Calculated properties

lanthanum lutetium oxide (R-3), (10-11) surface, film 9.6 angstroms in thickness / TASK (remark: doubtful) / calculated band gap 3.60 eV; vs experimental value: LaLuO3 (Pnma): optical gap 5.6 eV (at an unstated temperature, on a single crystal)
Zr2TiN (P63/mmc) / GGA-PBEsol (remark: without LO-TO splitting) / top optical phonon 500 cm-1
ordered Sc4Al0.5In0.5SeS2 (C2/m) / vdW-DF3-opt2 (remark: doubtful: it includes the strain energy of another functional's geometry) / energy of formation -1.50 eV/atom
Y2SSe2 (Immm), neutral selenium on the sulfur site, vs. pure elements, 35 atoms/cell / r2SCAN meta-GGA / defect formation energy 0.33 eV
Cd4HgZnTe6 (Cm), neutral zinc on the cadmium site (site 2 of 4), calculated in a cell of 36 atoms / SCAN+rVV10 / calculated widest gap near the Fermi level 0.495 eV / calculated gap between filled and empty levels 0.495 eV
HfTiZnGa (I-4m2) / MS1 / density of states within about 0.4 eV of the Fermi level 0.724 states/eV per atom
ZrI2Cl (Ama2), Hf substituting for Zr, 1 in 8 / optB86b-vdW (remark: doubtful: it includes the strain energy of another functional's geometry) / substitution energy 0.31 eV
ordered Cd0.6Zn0.4S0.4Se0.6 (R3m) / HSE06 hybrid DFT / lattice constant a 4.133 Å / lattice constant c 51.13 Å / density 5.066 g/cm³ / mean distance to the nearest neighbour 2.488 Å / shortest distance between two atoms 2.339 Å
wurtzite manganese monotelluride, (11-20) surface, film 4.4 angstroms in thickness / optB86b-vdW (remark: not the ground state) / electron affinity 4.58 eV
ordered Hf0.125Zr0.125Ti0.75N (Fmmm) / GGA-PBEsol / density of states within about 0.4 eV of the Fermi level 0.392 states/eV per atom / energy of mixing from HfTi3N4 and ZrTi3N4 in the Pmmm structure -0.167 meV/atom
Ca2GdYLi4Pb4 (C2/m) / HSE12s (remark: doubtful: it includes the strain energy of another functional's geometry) / energy of mixing from CaYLi2Pb2 and CaGdLi2Pb2 in the P-3m1 structure -0.048 meV/atom
NbSiC2 (Pmn21) / r2SCAN meta-GGA / energy of formation 0.01 eV/atom
calcium titanate-type magnesium aluminium oxide, carbon dopant on an oxygen site (next to 3 Al), substituted fraction x = 1/24 / r2SCAN meta-GGA / net spin moment of the cell 2 μB / largest spin moment on one atom 1.067 μB
MgAgCu2 (I-4m2), (100) surface, film 9.6 angstroms in thickness / r2SCAN+D4 / density of states within about 0.2 eV of the Fermi level 0.385 states/eV per atom
Zr2NbMo3N6 (P312), hafnium dopant on a zirconium site (site 1 of 2), substituted fraction x = 1/6 / r2SCAN meta-GGA / lattice constant a 5.094 Å / lattice constant c 5.793 Å / mean distance from the doped site to its 6 nearest neighbours 2.232 Å / change in volume per atom -0.228 %
Nb5In2 (C2/m), (100) surface, 9.9 Å film / PET-OMAD-S (machine-learned potential) / surface energy 2.03 J/m2